Formula  Space group  System  Theory  Remark  Result  experimental value
MoWNi intermetallic  P3m1, no. 156  at the lattice parameters of MoCoNi  DFT (PBEsol)  -  ρλ perpendicular to the c-axis 4.614 10⁻¹⁶ Ω m²; ρλ figure of merit for c-axis transport 15.59 10⁻¹⁶ Ω m²  -
MoCrS4 (molybdenum chromium sulfide)  P-6m2, no. 187  ε_biax = +2.4% in the (0001) plane  SevenNet-0+D3(BJ) (machine-learned potential)  -  lowest optical-branch frequency at the BZ center (negative for an imaginary mode) 35.42 cm⁻¹  -
anatase (titanium dioxide)  -  ε_biax = -2% in the (100) plane  HSEsol  -  computed direct gap Eg,dir 3.965 eV  unstrained TiO2 (anatase, I41/amd): smallest direct gap = 3.5 eV
Ni2GeSi  Pmc21, no. 26  -  SevenNet-l3i5 (machine-learned potential)  -  B0 164 GPa  -
NbMo3S7Se  Pm, no. 6  ε_biax = -1.5% in the (001) plane  rev-vdW-DF2  -  D(E) averaged from about 0.4 eV below to about 0.4 eV above EF 0.323 states/eV per atom; total energy per atom referenced to zero strain 7.223 meV/atom; mean in-plane stress (negative in compression) -3.958 GPa  -
trigonal tellurium  -  -  DFT (PBEsol)  -  V/N 32.0 Å³/atom  volume = 33.77 Å³/atom (diffraction)
WNbSe2Te2  P3m1, no. 156  -  DFT (r2SCAN)  doubtful: it includes the strain energy of another functional's geometry  E_form -0.53 eV atom⁻¹  -
Sc3GaN (scandium gallium nitride)  Pm-3m, no. 221  -  DFT (PBEsol)  -  V/N 16.3 Å³/atom  -
TiW3 intermetallic  C2/m, no. 12  uniaxially strained by +2% along [010]  PET-OMat-S (machine-learned potential)  -  total energy per atom referenced to zero strain 4.150 meV/atom; longitudinal stress in uniaxial tension (+) or compression (−) 4.171 GPa  -
HfO2 (hafnium oxide)  I41/amd, no. 141  at the lattice parameters of TiO2  DFT (PBEsol)  -  computed bandgap 4.26 eV  unstrained HfO2 (monoclinic, P21/c): band gap = 5.7 eV
TaNbC2  C2/m  R-3m order  DFT (PBE)  -  D(E) averaged from about 0.4 eV below to about 0.4 eV above EF 0.335 states/eV per atom; ΔE relative to the Cm configuration 0.126 meV/atom  -
CoCu  P63/mmc  -  MEAM (force field)  -  second-order elastic constant C44 57.58 GPa; Poisson's ratio from the Hill-averaged bulk and shear moduli 0.345; polycrystalline longitudinal elastic wave velocity vl 5.729 km/s; transverse elastic wave velocity in the polycrystal 2.784 km/s; Debye temperature ΘD from the average sound velocity 411.3 K  -
NbVN2  Imm2  -  PET-OMat-S (machine-learned potential)  -  V/N 9.9 Å³/atom  -
La2FeScO6 (lanthanum iron scandium oxide)  P4/mmm, no. 123  -  DFT (PBE)  doubtful  largest single-site spin moment (m_max) 2.104 μ_B  -
BaHfAu8Sb4  C2/m  -  DFT (PBE)  -  V/N 23.1 Å³/atom  -
Nb2CSi  Pmmn, no. 59  at the lattice parameters of Hf2CSi  DFT (PBE)  -  average nearest-neighbor distance 2.307 Å; average distance from the Nb site to its 2 nearest neighbors 2.180 Å  -
SrTiO3 (strontium titanate)  Amm2, no. 38  under an applied pressure of 6 GPa  DFT (PBEsol)  without LO-TO splitting  top zone-centre optical mode 570 cm⁻¹  SrTiO3 (cubic perovskite, Pm-3m) at ambient pressure: highest zone-centre phonon = 546 cm⁻¹ (earlier experimental reports)
InAg3O2  Cmme  -  DFT (PBE)  -  V/N 19.3 Å³/atom  -
Sn2HfZrO6 (tin hafnium zirconium oxide)  P4mm, no. 99  -  DFT (r2SCAN)  -  electron band mass 0.33 m₀  -
LaHfNO2  Pmma, no. 51  at the lattice parameters of LaTiNO2  DFT (PBEsol)  -  directionally averaged hole effective mass (harmonic mean) 0.479 m₀  -
Al4N3P  P3m1  -  r2SCAN+D3(BJ)  -  length of lattice vector a 3.115 Å; average nearest-neighbor distance 1.975 Å  -
high quartz (silica)  -  -  DFT (r2SCAN)  -  V/N 13.7 Å³/atom  volume = 13.23 Å³/atom (diffraction)
Hf2V2S3Se5  -  two-dimensional structure  DFT (LDA)  -  D(E) averaged from about 0.2 eV below to about 0.2 eV above EF 0.438 states/eV per atom; spin polarization near the Fermi level 12.60 %; largest single-site spin moment (m_max) 0.750 μ_B  -
RuCoNi3Al5  Amm2  -  DFT (PBEsol)  -  D(E) averaged from about 0.2 eV below to about 0.2 eV above EF 0.506 states/eV per atom; spin polarization near the Fermi level -2.70 %; largest single-site spin moment (m_max) 0.495 μ_B  -